DFT results

At the r²SCAN level, SnRh₃ (space group I4/mmm) (remark: without LO-TO splitting) shows a highest zone-center phonon frequency of 219 cm-1. According to PET-MAD-S 1.6 (machine-learned potential), Ba2AuCu2 (space group R-3m) has a bulk modulus of 22 GPa. At the HSE06+D3 level, TeBr₃ (space group Cm) (remark: without LO-TO splitting) shows a highest zone-center phonon frequency of 238 cm-1. At the PBEsol level, MgCdZn3Se5 (space group R3m) (remark: without LO-TO splitting) shows a highest zone-center phonon frequency of 317 cm-1. According to PBEsol, Zn₃PdNi₂Sc₆ (space group Cmmm) has a bulk modulus of 99 GPa. According to PET-OMat-S (machine-learned potential), CuZr₆P₂ (space group P6̄2m) has a lowest optical phonon at the zone centre (negative if imaginary) of 107.1 cm⁻¹. According to HSE06, GaRu₂Y₂ (space group Immm) has a formation energy of -0.6 eV/atom. According to PBEsol, Hg₂SnTeSSe (space group P2₁) (pressurized to 3 GPa) has a density of 8.939 g/cm³, a mean distance to the nearest neighbour of 2.694 Å, a shortest distance from S to its first shell of neighbours of 2.580 Å, a longest distance from S to its first shell of neighbours of 2.865 Å and a change in volume of -22.07 %. According to r2SCAN+D3(BJ), PtTi₂S₄Se₂ (space group P3m1) has a volume of 20 Å³/atom. At the r²SCAN level, Rb₂AsCl₅ (space group I4mm) (remark: without LO-TO splitting) shows a highest zone-center phonon frequency of 383 cm-1. According to EAM (force field), CuAg (space group P-3m1) has a volume of 15 Å³/atom. According to PBEsol, InAl4Sb5 (space group I-4m2) (-0.8% biaxial strain in the (001) plane) (remark: doubtful) has a mean electronic relative permittivity of 12.71 and a long-wavelength refractive index (mean over directions) of 3.566. When unstrained SiO2 (P3221) is measured, the volume is 12.56 Å³/atom (298 K, diffraction). At the Tersoff (force field) level, SiO₂ (space group C2) (ε_biax = -2.4% in the (010) plane) shows a volume of 15 Å³/atom. According to PBEsol, Mg3Pt2Cu (space group P4/mmm) has a volume of 15 Å³/atom. At the mBEEF level, Cr3Si-type PtTi₃ (pressurized to 1.5 GPa) shows a density of states within about 0.2 eV of the Fermi level of 1.170 states/eV per atom. Measurements on YInO3 (P63cm) find a volume of 13.86 Å³/atom (diffraction). According to PBEsol, YInO3 (space group Pna21) has a volume of 13 Å³/atom. According to HISS, TlLa₂MgN (space group P4/mmm) has a volume of 24 Å³/atom. At the LAK level, InAuBaGe₂ (space group I4̄m2) shows a formation energy of -0.4 eV/atom. According to PBEsol, NiPd (space group Pm3̄m) has a density of states within about 0.2 eV of the Fermi level of 1.609 states/eV per atom, a mean Fermi velocity of 2.755 10⁵ m/s, a spin polarisation near the Fermi level of -47.81 % and a largest spin moment on one atom of 0.730 μB. At the PET-OMat-S (machine-learned potential) level, D022 Al₃Nb shows a volume of 16 Å³/atom. At the HSE06 level, Sn₃Sb₂Se₆ (space group P3̄1m) shows a formation energy of -0.3 eV/atom. At the r²SCAN level, Ta₂HfO₄ (space group I4₁/amd) (remark: doubtful) shows a density of states within about 0.4 eV of the Fermi level of 0.306 states/eV per atom. According to r²SCAN, Mo₃ZrC₂N₂ (space group Pmmm) has a formation energy of -0.4 eV/atom. According to PBEsol, AlCu₂Mg₂ (space group Immm) (lattice fixed to that of Mg₂Pd₂Al) has a density of states within about 0.2 eV of the Fermi level of 0.296 states/eV per atom, a Drude plasma energy (mean over directions) of 6.784 eV and a resistivity times mean free path, ρλ (mean over directions) of 10.99 10⁻¹⁶ Ω m².